First-principles data

Crystal	Space group	System	Method	Remark	Heat of formation [eV atom⁻¹]	lab value
IrSnO4	Cmmm, orthorhombic	-	SevenNet-l3i5 (machine-learned potential)	-	-1.2	-
Al4AsSb3	Cm, monoclinic	-	LDA	doubtful: it includes the strain energy of another functional's geometry	-0.2	-
WMoO4	Cm, monoclinic	-	PBE+D3(BJ)	-	-1.9	-
chalcopyrite CuTlSe2	-	-	MACE-MPA-0 (machine-learned potential)	-	-0.2	formation enthalpy -98 kJ/mol (at 298 K, by electromotive force measurements)
MgZnO2	Pmmn, orthorhombic	-	PBEsol	-	-2.1	-
K2LaScNb4O12	I4/mmm	-	SevenNet-0 (machine-learned potential)	-	-2.6	-
ScGeSbTe4	R3m, rhombohedral	2D form, layer count 1	rev-vdW-DF2	-	-0.3	-
WMoTeS3	-	2D form	PBE	-	-0.7	-
Fe2PtNi9	Cmmm, orthorhombic	-	LDA	doubtful: it includes the strain energy of another functional's geometry	0.0	-
ScGaO3	R3c, rhombohedral	-	PBEsol	-	-2.8	-
NiCu5	Cmmm, orthorhombic	-	PBEsol	-	0.0	-
Co3PtGeSi3	R3, rhombohedral	-	WC	doubtful: it includes the strain energy of another functional's geometry	-0.5	-
Al5PAs3Sb	Cm	-	r²SCAN	-	-0.6	-
HfTiSi4	Amm2	-	vdW-DF	doubtful: it includes the strain energy of another functional's geometry	-0.4	-
NbSnPtS6	-	2D form	SCAN	doubtful: it includes the strain energy of another functional's geometry	-0.6	-
Pd2Au	Cmcm, orthorhombic	-	MACE-MPA-0 (machine-learned potential)	-	-0.1	-